Formula	Space group	Case	observed	Method	Remark	Result
HfPt₂Se₂S₃Te	Cm	-	-	optB88-vdW	-	energy of mixing from HfPt2Se5Te and HfPt2S5Te in the Cm structure -8.931 meV/atom
MgZnO₂	P3m1	(11-20) face, 9.9 Å film	-	PBE	-	surface energy 1.10 J/m²
L21 MnNi₂Ge	-	(110) face, 6.1 Å film	-	LDA	-	density of states within about 0.2 eV of the Fermi level 0.553 states/eV per atom; spin polarisation near the Fermi level -9.08 %; largest spin moment on one atom 4.094 μB
Ga2Sb2SeSTe4	Imm2	-	-	PBE	doubtful: it includes the strain energy of another functional's geometry	formation energy -0.07 eV per atom
chalcostibite CuSbS2	Pnma	(100) surface, 15.0 Å film	-	LDA+U	doubtful: it includes the strain energy of another functional's geometry	surface energy 0.58 J/m²
BiPTa2O4S4	Cm	sheet, 2 layers	-	PBE+D3(BJ)	-	mean distance to the nearest neighbour 2.066 Å; height between the outermost atoms 7.975 Å; mean spacing of the layers 5.237 Å
TiSnSe₄	P2/m	freestanding sheet, 4 layers	-	r²SCAN	-	density of states within about 0.2 eV of the Fermi level 0.273 states/eV per atom
ThNi2P2	P4/nmm	(100) surface, 6.1 Å film	-	PBEsol	-	density of states within about 0.2 eV of the Fermi level 0.621 states/eV per atom
SnPbGe₂Se₄	Pm	neutral germanium vacancy (VGe) (site 1 of 2), 32-atom cell, from the pure elements	-	rVV10	-	formation energy 1.53 eV
ScInAl₂N₄	R3m	neutral indium-on-scandium antisite defect (InSc), 32-atom cell	-	PBE	-	calculated widest gap near the Fermi level 1.789 eV; calculated gap between filled and empty levels 1.789 eV
YbZrSi₂	Amm2	(010) face, 6.1 Å film	-	PBE	-	work function 3.69 eV
CrAu₇	Fm-3m	neutral gold-on-chromium antisite defect (AuCr), 32-atom cell, Cr-rich	-	r²SCAN	doubtful: it includes the strain energy of another functional's geometry	formation energy 0.06 eV
CrBr3	R-3	sheet, 2 layers	-	r²SCAN	-	net magnetic moment 0.75 μB per atom
GeSi₃H	-	freestanding sheet, with F for the outermost H	-	PBE	-	electron affinity 6.40 eV
NbNO	I4₁md	-	NbNO (P21/c): optical gap 2.1 eV (at an unstated temperature, on a film)	HSE06@PBE	-	calculated smallest direct gap 2.804 eV
HfZrS₄	P2/m	-	-	HSE06@PBE	-	calculated smallest direct gap 1.820 eV
MnFePtCo	P4mm	-	-	PBEsol	-	volume 12.7 Å³ per atom
GeSiO4	Pmmm	neutral Si-on-Ge antisite (site 2 of 2), 36-atom cell, from the pure elements	-	PBEsol	-	formation energy -3.22 eV
fluorite-type cobalt disilicide	Fm-3m	-	a = 5.35 Å (C1), density 4.9 g/cm³ (300 K)	LDA	-	lattice constant a 5.286 Å; density 5.175 g/cm³; mean distance to the nearest neighbour 2.289 Å; shortest distance between two atoms 2.289 Å
AgGaSn2O6	R3	neutral Sn interstitial, 40-atom cell, from the pure elements	-	PBE	-	formation energy 3.47 eV
ZrNiGeSi	Pm	antimony replacing silicon (SbSi) (4-fold site), 25% Sb	-	r²SCAN	-	density of states within about 0.4 eV of the Fermi level 0.507 states/eV per atom
BiInS₃	P2₁/m	-	-	optB88-vdW	doubtful: it includes the strain energy of another functional's geometry	formation energy -0.59 eV per atom
TiTaCN	R3m	bismuth replacing tantalum (BiTa), 1 in 7	-	PBEsol	-	substitution energy 7.34 eV
hexagonal gallium(II) telluride	-	freestanding sheet, 2 layers	-	r2SCAN+D3(BJ)	-	electron affinity 4.03 eV
epsilon-indium sulphide	-	(10-11) face, 5.5 Å film	-	PBE+D3	-	electron affinity 4.65 eV
CuGaGe₂O₆	R3	neutral copper vacancy (VCu), 40-atom cell	-	LDA	-	mean outward shift of the defect site's first shell of neighbours 0.020 Å; largest shift of a host atom 0.177 Å
CsK₃SeS₅	Cm	-	-	PBE	-	calculated band gap 1.18 eV
MgO	Fm-3m	(001) surface, 6.3 Å film	surface energy 1.15 J/m² ((001) face, extrapolated to 0 K)	r²SCAN	-	surface energy 1.10 J/m²
LaYGeI₂	P2/m	-	-	LDA	-	volume 32.9 Å³ per atom
Cs3Rb3Cl3IBr2	Cmm2	S substituting for Br, 1 in 6	-	PET-OMat-S (machine-learned potential)	-	substitution energy 2.75 eV
Li2PbGeS4	I-42m	(100) surface, 16.2 Å film	-	HSE06@PBE	-	calculated smallest direct gap 2.878 eV
PtPd2Ni3Si3	Amm2	(010) surface, 10.6 Å film	-	PBE	-	mean distance to the nearest neighbour 2.355 Å; distance between the film's outermost nuclei 9.278 Å; shortest distance between two atoms 2.300 Å